First-principles data

At the PET-OMAD-S (machine-learned potential) level, La2Y2Si3 (P-6m2, no. 187) shows a formation enthalpy of -0.38 eV/atom.
At the MACE-MPA-0+D3(BJ) (machine-learned potential) level, InGa5P6 (Cm) shows a formation enthalpy of -0.35 eV/atom.
According to GGA-PBE, Sc4CN3 (Pm-3m, no. 221) (remark: doubtful: it includes the strain energy of another functional's geometry) has a formation enthalpy of -1.46 eV/atom.
At the r²SCAN level, MgCd2ZnTe4 (P3m1, no. 156) shows a formation enthalpy of -0.67 eV/atom.
At the WC level, Pb2BiNbO6 (P4/mmm) shows a formation enthalpy of -1.58 eV/atom.
At the MACE-MPA-0 (machine-learned potential) level, TiMoCo4 (F-43m, no. 216) shows a formation enthalpy of -0.11 eV/atom.
According to LDA, SnGeBi4Se8 (C2/m, no. 12) has a formation enthalpy of -0.31 eV/atom.
At the WC level, YAlO3 (R-3c) (remark: doubtful: it includes the strain energy of another functional's geometry) shows a formation enthalpy of -3.40 eV/atom. Experiment gives YAlO3 (perovskite, Pnma) a formation enthalpy of -1813.4 kJ/mol (298 K).
At the GGA-PBE level, Al2NP (R3m, no. 160) (remark: doubtful: it includes the strain energy of another functional's geometry) shows a formation enthalpy of -0.64 eV/atom.
According to PW91, Ag2CuClBr2 (P3m1, no. 156) (remark: doubtful: it includes the strain energy of another functional's geometry) has a formation enthalpy of -0.34 eV/atom.
At the AM05 level, AuMnSb (I-4m2, no. 119) (remark: doubtful: it includes the strain energy of another functional's geometry) shows a formation enthalpy of 0.24 eV/atom.
According to GGA-PBEsol, ordered Mg0.5Zn0.5Se (Pmn21, no. 31) has a formation enthalpy of -0.93 eV/atom.
According to PET-OMat-S (machine-learned potential), ordered Ta0.5Nb0.5B (Cc, no. 9) has a formation enthalpy of -0.79 eV/atom.
According to PBE+U, Rb3KMn2O6 (P63/mcm, no. 193) has a formation enthalpy of -1.59 eV/atom.
At the PET-OMat-S+D3(BJ) (machine-learned potential) level, ordered Ge1.5Si1.5N4 (R3, no. 146) shows a formation enthalpy of -0.67 eV/atom.
At the GGA-PBEsol level, LaCoCuSi2 (I-4m2, no. 119) shows a formation enthalpy of -0.64 eV/atom.
According to GGA-PBE, NiCo2Sn2 (P3m1, no. 156) has a formation enthalpy of 0.08 eV/atom.
According to LDA, As4AlGaN3P3 (P3m1) has a formation enthalpy of 0.11 eV/atom.
According to PET-MAD-S 1.6 (machine-learned potential), WV3N4 (P-3m1) has a formation enthalpy of -1.08 eV/atom.
According to WC, RuCo (Pm-3m, no. 221) has a formation enthalpy of 0.35 eV/atom.
According to r²SCAN, Zr4C3N (Pm-3m, no. 221) has a formation enthalpy of -1.35 eV/atom.
According to GGA-PBEsol, a 2D form of ordered W0.5Mo0.5Te2 has a formation enthalpy of -0.16 eV/atom.
According to GGA-PBEsol, eta-AuSn4 (Ccce, no. 68) has a formation enthalpy of -0.13 eV/atom. Measurements on AuSn4 (Aea2) find a formation enthalpy of -39.5 kJ/mol, or -0.08188 eV/atom (solution calorimetry).
According to GGA-PBEsol, dyscrasite (Ag3Sb) (Pmm2, no. 25) has a formation enthalpy of 0.07 eV/atom. Experimentally, Ag3Sb (Pmm2) has a formation enthalpy of 0.841 kJ/mol (298.15 K, solid-state galvanic cell).
At the GGA-PBE level, ordered Zr0.5Hf0.5Se2 (P4/mmm, no. 123) shows a formation enthalpy of -1.02 eV/atom.
At the SevenNet-0 (machine-learned potential) level, RuCo2NiSi4 (R-3m, no. 166) shows a formation enthalpy of -0.47 eV/atom.
At the GGA-PBEsol level, PdCuIn4 (I422, no. 97) (remark: doubtful: it includes the strain energy of another functional's geometry) shows a formation enthalpy of -0.21 eV/atom.
At the PET-MAD-S 1.6 (machine-learned potential) level, Zn2C (Pnnm, no. 58) shows a formation enthalpy of 0.53 eV/atom.
At the PET-MAD-S 1.6 (machine-learned potential) level, InGa2Sb2As (Imm2, no. 44) shows a formation enthalpy of -0.27 eV/atom.
According to vdW-DF2, Ga2SbBi (P4mm, no. 99) (remark: doubtful: it includes the strain energy of another functional's geometry) has a formation enthalpy of 0.24 eV/atom.
At the PET-OMat-S (machine-learned potential) level, Ni3Pb2 (R-3m, no. 166) shows a formation enthalpy of 0.11 eV/atom.
At the GGA-PBEsol level, Ba2GeO4 (Pnma) shows a formation enthalpy of -2.56 eV/atom.